First-principles data

We ran r2SCAN+D3 on KV$_{2}$O$_{13}$I$_{3}$ (Ima2) and found that its theoretical direct band gap is 1.81 eV.
We ran PBE+D3 on sodium bromate (No. 198) and found that its heat of formation is -0.63 eV per atom. Measurements on it find a formation enthalpy of -334.1 kJ/mol (298.15 K, National Bureau of Standards evaluation of thermochemical measurements).
We ran LAK on pyrite-type MnSe$_{2}$ and found that its lattice parameter a is 6.542 Å. Measurements on MnSe2 (Pa-3) find a = 6.43 Å (cubic).
When YCd$_{4}$O$_{10}$B$_{3}$ (Cm) is calculated with B3LYP, the average volume per atom is 12.3 Å³ per atom. In the lab, it shows a volume of 11.94 Å³/atom (293 K, diffraction).